revPBE run on CoMn2NiP2 (010) [P21/m], 5.1 Å slab finished: calculated electronic band gap = 0.00 eV
PBEsol run on CHfN2Zr2 [P-3m1] finished: calculated electronic band gap = 0.00 eV
HSE06@PBE run on BiC2Nb [R3m], sheet, 1L nanosheet finished: calculated electronic band gap = 1.49 eV
PBE run on hafnium diselenide (HfSe2) [P21/c], (001) surface, 9.9 Å slab finished: calculated electronic band gap = 1.01 eV; vs experiment: bulk HfSe2 (1T): band gap 1.1 eV (indirect)
HSE06 run on SiGe5C6 [P31m], (10-10) surface, 9.5 Å film finished: calculated electronic band gap = 0.87 eV
HSE06@PBE run on AlAsGaP [Pmc21] finished: calculated electronic band gap = 1.80 eV
HSE06 run on rock-salt calcium sulfide (001) [Fm-3m], 8.5 Å slab finished: calculated electronic band gap = 3.57 eV; vs experiment: bulk CaS (Fm-3m): band gap 4.43 eV
LDA run on InBP2 [R3m], (11-20) surface, 3.6 Å film finished: calculated electronic band gap = 1.14 eV
PBE run on GeMg2O6Si [Cm] finished: calculated electronic band gap = 3.17 eV
GW (G0W0@PBE) run on KO3RbSn2 [R-3m] finished: calculated electronic band gap = 2.04 eV
r2SCAN+D3(BJ)-ATM run on Al5As6Ga (10-10) [P31m], 6.1 Å slab finished: calculated electronic band gap = 1.19 eV
HSE06@PBE run on YSbI6 [R3], sheet, 2 layers finished: calculated electronic band gap = 3.40 eV
HSEsol run on InN3Y2 [P4/mmm] finished: calculated electronic band gap = 1.08 eV
PBEsol run on CdAl2 [Immm], (100) surface, 10.1 Å film finished: calculated electronic band gap = 0.00 eV
TPSS run on Ag3PO4 [P-43n] finished: calculated electronic band gap = 0.15 eV
HSE06 run on InGaPSb [P3m1], (11-20) surface, 8.4 Å film finished: calculated electronic band gap = 1.72 eV
r2SCAN+SOC run on C4Ti3W [R-3m] finished: calculated electronic band gap = 0.00 eV
HSEsol run on InN5Sc4 (100) [C2/m], 13.8 Å slab finished: calculated electronic band gap = 0.46 eV
HSE06@PBE run on CdSeTeZn [P3m1] finished: calculated electronic band gap = 1.57 eV
PBEsol run on hafnium oxide (HfO2) [P42/nmc], (100) surface, 5.4 Å slab finished: calculated electronic band gap = 2.61 eV; vs experiment: bulk HfO2 (phase not stated): band gap 5.8 eV
GW (G0W0@PBE) run on Be4Se3S [P-43m] finished: calculated electronic band gap = 3.68 eV
HSE06@PBE run on GeSi2N4 [P21/m], (010) surface, 7.4 Å film finished: calculated electronic band gap = 2.34 eV
PW91 run on aluminum arsenide (AlAs), (110) surface, 12.2 Å slab finished: calculated electronic band gap = 1.05 eV; vs experiment: bulk AlAs (F-43m): band gap 2.16 eV
r2SCAN run on hafnium titanate (HfTiO4), (100) film, ≈8 Å thick, O → Se substitution at the outermost O sites finished: calculated electronic band gap = 3.00 eV
HSE06@PBE run on 1T-HfS2 [P-3m1], sheet, 1 layer finished: calculated electronic band gap = 2.14 eV; vs experiment: bulk HfS2 (1T, CdI2-type, P-3m1): band gap 1.99 eV (300 K, optical absorption)
PBE run on CNTi2 (10-10) [P-3m1], 5.2 Å slab finished: calculated electronic band gap = 0.00 eV
AM05 run on Hg2STe (11-20) [R3m], 4.4 Å slab finished: calculated electronic band gap = 1.74 eV
PBE run on FePt (10-10) [R-3m], 4.7 Å slab finished: calculated electronic band gap = 0.00 eV; vs experiment: bulk FePt (P4/mmm): band gap 0 eV (metallic, no gap)
LDA run on VTaC2 [P4/mmm] finished: calculated electronic band gap = 0.00 eV
revPBE run on HfSi2Zr (100) [P21/c], 12.2 Å slab finished: calculated electronic band gap = 0.00 eV
HSE03 run on CdHgSSe [R3m] finished: calculated electronic band gap = 0.60 eV
PBE run on MoPt2, (001) film, about 12 Å thick, with Ag for the outermost Pt finished: calculated electronic band gap = 0.00 eV